Computed values

Crystal	Symmetry	System	Method	Remark	Result	measured
rock-salt ZrC	Fm-3m	-	PBE	-	heat of formation -0.92 eV atom⁻¹	formation enthalpy -181.7 kJ/mol (B1, 298 K)
CdZnO2	P3m1	+1.5% biaxial strain in the (0001) plane	PBE	doubtful: the gap is so narrow that the bands may be crossed or inverted	calculated energy gap 0.06 eV	-
ScGa2BN4	P3m1	-	PBE	doubtful: it includes the strain energy of another functional's geometry	heat of formation -0.74 eV atom⁻¹	-
L12 Ni3Pt	Pm-3m	-	rVV10	-	volume 12.5 Å³ per atom	-
Rb2Ca2AsSb	P4mm	+1% biaxial strain in the (001) plane	GW (G0W0@PBE)	-	calculated min. direct gap 2.290 eV	-
MnV	P-6m2	-	PBEsol	-	heat of formation 0.20 eV atom⁻¹	-
Sn9Si7	Cmm2	-1.6% biaxial strain in the (001) plane	PBEsol	-	mean density of states in a window of roughly ±0.4 eV centred on E_F 0.093 states/eV per atom; total energy per atom referenced to zero strain 4.663 meV atom⁻¹; mean in-plane stress (negative in compression) -1.612 GPa	-
TaTi2NbO8	Pmmm	-	SCAN	doubtful: it includes the strain energy of another functional's geometry	heat of formation -3.09 eV atom⁻¹	-
hexagonal-diamond germanium	P6_3/mmc	-	PET-OMat-S (machine-learned potential)	-	volume 24.0 Å³ per atom	Ge (Fd-3m): volume 22.64 Å³/atom (298 K, diffraction)
HfW2MoN4	P-3m1	+2.4% biaxial (11-20) strain at constant perpendicular cell length	r²SCAN	-	mean density of states in a window of roughly ±0.2 eV centred on E_F 0.363 states/eV per atom; total energy per atom referenced to zero strain 30.75 meV atom⁻¹; mean in-plane stress (negative in compression) 18.95 GPa	-
RbCd4VO7	P6_3mc	-	PBE+U	-	unit cell dimension a 6.618 angstrom; lattice parameter c 10.59 angstrom	-
Au4CuIn2Sn	Pmm2	pressurized to 8 GPa	r²SCAN	-	mean density of states in a window of roughly ±0.2 eV centred on E_F 0.321 states/eV per atom	-
RuPdNi2Si4	Pm	+2.25% [010] uniaxial strain	PBEsol	-	longest Ni–neighbour distance in the first coordination sphere 2.451 angstrom; average transverse strain -0.747 %	-
Sr2NiTeO6	P4/mbm	-	PBE	-	calculated energy gap 0.00 eV	Sr2NiTeO6 (C2/m): band gap 3.97 eV (powder, diffuse reflectance)
Ba2ZrRuO6	P4/mmm	-	PBEsol	-	ρ 6.811 g/cm³; avg. NN distance r_NN 2.189 angstrom; unit cell dimension a 4.095 angstrom; lattice parameter c 8.184 angstrom; mean bond length between the Ru site and its 4 nearest neighbours 2.018 angstrom	-
27R-carborundum	R3m	+1% isotropic strain within the (0001) plane	PET-OMat-S (machine-learned potential)	-	total energy per atom referenced to zero strain 3.704 meV atom⁻¹; mean in-plane stress (negative in compression) 5.523 GPa	-
H2TeO4 (metatelluric acid)	P2_12_12_1	constrained to the H2SeO4 lattice	r2SCAN+D3(BJ)	-	avg. NN distance r_NN 1.334 angstrom; mean bond length between the Te site and its 4 nearest neighbours 1.862 angstrom	-
KInP2O7 (potassium indium pyrophosphate)	C2	-	MACE-MPA-0 (machine-learned potential)	-	wavenumber of the lowest-lying optical phonon at the Brillouin zone centre (negative if imaginary) 33.55 cm⁻¹	-
MnFePd6	P4/mmm	-	LDA	-	mean density of states in a window of roughly ±0.2 eV centred on E_F 0.730 states/eV per atom; spin polarization near E_F -10.53 %; maximum local spin moment 3.905 Bohr magnetons	-
PbSnSeTe	P4/mmm	-	PBE	-	volume 31.8 Å³ per atom	-
ScGe2SbTe5	P3m1	+1% isotropic strain within the (10-10) plane	PBE0	-	calculated min. direct gap 1.299 eV	-
MgGeZnO3	P3m1	-	LDA	doubtful: it includes the strain energy of another functional's geometry	heat of formation -1.85 eV atom⁻¹	-
Sr2ScNbO6	Amm2	-	PBEsol	without LO-TO splitting	highest Γ-point phonon frequency 784 cm⁻¹	-
K2Co2Ta4O13	C2/m	-	PBE+U	-	heat of formation -2.84 eV atom⁻¹	-
WAl4	Cm	+1% isotropic strain within the (010) plane	PBE	-	volume 16.4 Å³ per atom	-
Zr2Ag	Cmcm	-	PBE	-	heat of formation 0.00 eV atom⁻¹	-
Ni4GeSi3	P2_1	-4.5% biaxial (001) strain at constant perpendicular cell length	PBEsol	doubtful	total energy per atom referenced to zero strain 62.84 meV atom⁻¹	-
CdHfSi2O7	C2	-	SevenNet-0 (machine-learned potential)	-	volume 12.6 Å³ per atom	-
Ba2SrZr3O9	P4/mmm	-	PBE	-	volume 14.9 Å³ per atom	-
Ca2Ag2CTe	P-6m2	-	PET-OMat-S (machine-learned potential)	-	volume 23.0 Å³ per atom	-
Sn2SeTe	Cm	-	PBEsol	-	minimum first-shell distance around Te 3.067 angstrom; longest Te–neighbour distance in the first coordination sphere 3.228 angstrom	-
PbGe	R3m	-	PBEsol	-	ρ 7.365 g/cm³; avg. NN distance r_NN 2.650 angstrom; unit cell dimension a 4.430 angstrom; lattice parameter c 55.69 angstrom; mean bond length between the Pb site and its 4 nearest neighbours 2.819 angstrom	-